Simulation summary

According to LDA, IrCoRhAl4 [#38] ((001) in-plane biaxial strain of -2%) has a calculated band gap of 0.0 eV. According to SG4, TlInCuCl2Br2 [#65] has a calculated band gap of 0.0 eV. According to SOGGA, Li3CdIr4Rh4Al4 [P-43m] (remark: doubtful) has a DOS within ~0.4 eV of E_F of 0.625 states/eV per atom. At the rMS-RPBEl level, Ti2Ag3 [#139] (under 10 GPa pressure) shows a DOS within ~0.2 eV of E_F of 0.647 states/eV per atom, a spin polarization near the Fermi level of 6.35 % and a highest spin moment of any atom of 0.746 μ_B. At the r²SCAN level, Ru2Ir9Co [#123] ((001) in-plane biaxial strain of +2.4%) shows a DOS within ~0.4 eV of E_F of 0.900 states/eV per atom and a spin polarization near the Fermi level of -2.53 %. According to M11, Cu2SiSe3 [#14] ((001) in-plane biaxial strain of +0.75%) has a calculated E_g^dir of 6.652 eV. According to HSE, RbKP6 [#124] has a formation energy per atom of 0.1 eV per atom. According to HSE, Hf4GaGeC2 [P-6m2] has a DOS within ~0.2 eV of E_F of 0.272 states/eV per atom. At the r2SCAN+D3(BJ) level, GaAs5 [#9] shows an atomic volume of 24 A^3/atom. According to r²SCAN, ilmenite cadmium titanate has an atomic volume of 12 A^3/atom. In experiments on it, the volume is 11.85 Å³/atom (diffraction). According to PBEsol+DMFT, PtIr2NiGe4 [#6] has a largest persistent d-electron local moment in the paramagnet of 0.022 μ_B, a max. instantaneous d moment of 0.996 μ_B and an effective mass enhancement of 1.056. At the optB86b-vdW level, Mo2TiSiC4 [P3m1] shows a DOS within ~0.2 eV of E_F of 0.528 states/eV per atom. According to optB88-vdW, RuTeCl [#2] (ordered, space group P-1, 62% unlike pairs) (remark: doubtful: it includes the strain energy of another functional's geometry) has a ΔE relative to the C2/m configuration of -1.228 meV atom⁻¹. At the r²SCAN level, AlGaS2Se [Cm] (remark: doubtful) shows an electron effective mass m* of 0.29 mₑ. According to GGA-PBEsol, Zr2NbB6 [R-3m] has an atomic volume of 10 A^3/atom. According to GGA-PBEsol, MnPd5Bi [#123] (↑↑↓ spin order) has a calculated band gap of 0.0 eV. At the GGA-PBEsol level, HfAuGa [P-62m] (on the lattice of HfRhGa) shows a DOS within ~0.2 eV of E_F of 0.548 states/eV per atom, a G_Hill of 55.11 GPa, a Hill-averaged Young's modulus of 152.1 GPa, a c11 of 303.5 GPa, a c12 of 182.8 GPa and a c13 of 194.7 GPa. According to GGA-PBEsol, Cd2Pb3SnS6 [P3m1] has a bulk elastic modulus of 67 GPa. According to r²SCAN, W2Pt2AlCu [#11] ((001) in-plane biaxial strain of -3%) (remark: doubtful) has a longest W bond length in the first coordination shell of 2.977 angstrom. According to sX-LDA, yttrium(III) selenide [#164] has a calculated E_g^dir of 2.019 eV, a G_Hill of 14.99 GPa, a Hill-averaged Young's modulus of 41.84 GPa, a c11 of 88.34 GPa, a c12 of 61.39 GPa and a c13 of 57.53 GPa. According to PET-OMat-S (machine-learned potential), CsNaHgBi [#160] has a c44 of 0.96 GPa and a Voigt-Reuss-Hill Poisson ratio ν_VRH of 0.315. At the HSE level, MgTaAg6 [#123] shows a wavenumber of the lowest-lying optical phonon at the Brillouin zone centre (negative if imaginary) of 71.14 cm-1. According to r²SCAN, ZrSnS4 [#115] has an atomic volume of 24 A^3/atom. According to GGA-PBEsol, U2TlSe6 [#71] ((001) in-plane biaxial strain of +3.6%) has an a-axis length of 4.045 angstrom, a unit cell dimension b of 5.683 angstrom, a c lattice constant of 20.67 angstrom, a calculated density of 8.067 g/cm3, a mean NN distance of 2.878 angstrom and a shortest U–neighbor distance in the first coordination shell of 2.841 angstrom. When U2TlSe6 (Immm) is measured, a = 4.039, b = 5.552, c = 21.646 Å (100 K, diffraction, on the paper's own axes).